DFT results

monoclinic thorium dicarbide
functional: PBE0
a: 6.763 Å
unit-cell parameter b: 4.179 Å
lattice parameter c: 6.732 Å
β: 102.63 °
lab value: a = 6.691, b = 4.231, c = 6.744 Å (monoclinic C2/c, powder, on the paper's own axes)

sodalite-type Ca₄Al₆WO₁₆ in #217
functional: r2SCAN0
elastic stiffness constant C33: 120 GPa
elastic stiffness constant C44: 60.0 GPa
elastic stiffness constant C66: 60.0 GPa

YAG garnet
functional: DFT-r2SCAN
a: 12.009 Å
lab value: a = 12.006 Å (296 K, diffraction)

Na₂SrGeS₄ in #161
functional: revPBE
average volume per atom: 25.2 Å^3/atom
lab value: volume = 23.15 Å³/atom (296 K, diffraction)

CrOCl (chromium(III) oxychloride) in #59
functional: HSEsol
spin magnetic moment of Cr: 2.45 μ_B

CoSb2O6 in P42/mnm
functional: DFT-PBEsol
a: 4.661 Å
lattice parameter c: 9.379 Å
lab value: a = 4.65, c = 9.276 Å (trirutile)

hexagonal tungsten carbide
functional: r2SCAN+D3
isotropic shear modulus: 303 GPa
tensile modulus (isotropic): 731 GPa
ν_iso: 0.205
elastic stiffness constant C11: 751 GPa
elastic stiffness constant C12: 248 GPa
elastic stiffness constant C13: 178 GPa
lab value: shear modulus = 270 GPa (ceramic, typical value), Young's modulus = 669 GPa (297 K), Poisson's ratio = 0.21 (ceramic), C11 = 720 GPa (single crystal), C12 = 254 GPa (single crystal), C13 = 267 GPa (single crystal)

body-centered tetragonal indium
functional: SCAN
longitudinal sound speed: 2.55 km s⁻¹
shear-wave speed: 0.796 km s⁻¹
TD: 71.7 K
lab value: longitudinal speed of sound = 2.56 km/s (polycrystal, 293 K), transverse speed of sound = 710 m/s (A6 (tetragonal)), Debye temperature = 108 K